DFT results

PBEsol predicts that cubic ordered Si0.25Ge0.75C [P-43m] has a calculated smallest direct gap of 1.654 eV.

GW (G0W0 from PBE) predicts that monoclinic ordered SnS0.25Se0.25Te0.5 [Pm] (+0.8% equibiaxial strain in (001)) has a calculated smallest direct gap of 1.187 eV.

PBE0@PBE gives monoclinic Ge5SiP6 [Cm] ([100] axis strained uniaxially by +2.4%) a calculated smallest direct gap of 1.601 eV.

GLLB-SC predicts that monoclinic SnCdNa2Se4 [C2/m] (-0.75% equibiaxial strain in (010)) has a calculated smallest direct gap of 1.173 eV.

GW (G0W0 from PBE) gives hexagonal diamond Si a calculated smallest direct gap of 1.583 eV. When Si (Fd-3m) is measured, the smallest direct gap is 3.4 eV (300 K).

PBE predicts that orthorhombic ordered ZrGe0.5Si0.5O4 [Cmm2] has a calculated smallest direct gap of 2.412 eV.

r²SCAN gives trigonal Mo2AlKO8 [P-3m1] (at p = 6 GPa) a calculated smallest direct gap of 4.322 eV.

HSE06@PBE predicts that cubic perovskite TaNaO3 (+2% equibiaxial strain in (001)) has a calculated smallest direct gap of 4.797 eV. Experimentally, unstrained TaNaO3 (perovskite, Pnma) has a band gap of 4.0 eV (approximate).

r2SCAN+rVV10 gives trigonal Pb2Sb2O5 [P-3m1] (remark: doubtful: the gap is so narrow that the bands may be crossed or inverted) a calculated smallest direct gap of 0.407 eV.

HSE06 predicts that Sn2S3Se [P3m1] has a calculated smallest direct gap of 1.785 eV.

r²SCAN gives trigonal CaSr2O3 [P-3m1] (+2.4% equibiaxial strain in (0001)) a calculated smallest direct gap of 4.075 eV.

PBEsol gives InGa2Al2Sb5 [R3m] (+1.8% shear strain between [11-20] and [1-100]) (remark: doubtful: the gap is so narrow that the bands may be crossed or inverted) a calculated smallest direct gap of 0.052 eV.

GW (G0W0 from PBE) predicts that rhombohedral ordered AlP0.5As0.5 [R3m] (+1.2% equibiaxial strain in (0001)) has a calculated smallest direct gap of 2.889 eV.

HSE06@PBE gives CaZnCl4 [P2/m] a calculated smallest direct gap of 5.159 eV.

PBE0@PBE gives tetragonal TlPO3 [P-421c] a calculated smallest direct gap of 5.284 eV.

HSE06@PBE gives SnGe3SSe3 [Pm] (+2.4% uniaxial strain along [010]) a calculated smallest direct gap of 1.268 eV.

PBE predicts that AlVO4 [P-421m] has a calculated smallest direct gap of 1.024 eV.

revPBE predicts that B1 SrTe has a calculated smallest direct gap of 2.599 eV. Experimentally, it has a smallest direct gap of 3.6 eV (optical spectroscopy).

PBE gives orthorhombic SnHfPb2O6 [Pmm2] (+2% equibiaxial strain in (010)) a calculated smallest direct gap of 2.652 eV.

r2SCAN+rVV10 gives 1T-GeSe2 (keeping the SnSe2 lattice) (remark: doubtful: the gap is so narrow that the bands may be crossed or inverted) a calculated smallest direct gap of 0.181 eV. Experiment gives unstrained GeSe2 (P21/c) a band gap of 2.5 eV (crystalline).

PBEsol predicts that rhombohedral TiMg2GeO6 [R3] (+1.6% [0001] uniaxial strain, lateral dimensions fixed) has a calculated smallest direct gap of 3.255 eV.

GW (G0W0 from LDA) gives fluorite SrCl2 (keeping the BaCl2 lattice) a calculated smallest direct gap of 7.579 eV. In the lab, unstrained SrCl2 (Fm-3m) shows a band gap of 7.5 eV.

HSE06 gives trigonal GaIn2N3 [P3m1] a calculated smallest direct gap of 1.017 eV.

PBEsol predicts that monoclinic AgLiF2 [Cm] ([100] axis strained uniaxially by -0.8%) has a calculated smallest direct gap of 1.096 eV.

HSEsol gives Pb2ZrTiO6 [Pmm2] (+1.5% biaxial strain in the (010) plane) a calculated smallest direct gap of 3.595 eV.

HSE03 gives orthorhombic AlInZnO4 [Imma] (-4.5% [010] uniaxial strain, lateral dimensions fixed) a calculated smallest direct gap of 3.933 eV.

LDA gives tetragonal Zn6K2O7 [P42/mnm] (+1.5% equibiaxial strain in (100)) a calculated smallest direct gap of 0.742 eV.

B3LYP predicts that cubic Sn3N4 [I-43d] has a calculated smallest direct gap of 1.464 eV. As measured, Sn3N4 (γ, spinel, Fd-3m) has a band gap of 1.6 eV (direct, approximate).

PBE0@PBE predicts that rhombohedral CdBaS2 [R-3m] (at p = 6 GPa) has a calculated smallest direct gap of 3.790 eV.

WC predicts that K2TeBr6 [Fm-3m] (at 2 GPa) has a calculated smallest direct gap of 1.916 eV.

PBE0@PBE predicts that trigonal Zn3Se2Te [P3m1] has a calculated smallest direct gap of 2.137 eV.

PBEsol predicts that ZrSiO4 [P2/c] has a calculated smallest direct gap of 3.828 eV.